Simulation summary

| Formula | Symmetry | experimental value | Method | Remark | Volume per atom [Å3/atom] |
|---|---|---|---|---|---|
| monoclinic MgLa4Ag2Cu | C2/m | - | PET-OMAD-S (machine-learned potential) | - | 26.4 |
| orthorhombic HfTaGe | Pnma | - | MACE-MPA-0 (machine-learned potential) | - | 18.0 |
| orthorhombic In3NP2 | Imm2 | - | r2SCAN+D3(BJ)-ATM | - | 21.7 |
| Pd3Au2AgSn6 | C2/m | - | r2SCAN | - | 21.4 |
| tetragonal Ti3Si2 | P4/mbm | - | PBEsol | - | 14.8 |
| tetragonal TiTa | P4/mmm | - | PET-OMAD-S (machine-learned potential) | - | 17.0 |
| tetragonal MnNi3 | I4/mmm | MnNi3 (Pm-3m): volume 11.60 Å³/atom (diffraction) | MEAM (force field) | not the ground state | 11.3 |
| monoclinic LaPd | P21/m | - | BEEF-vdW | - | 26.5 |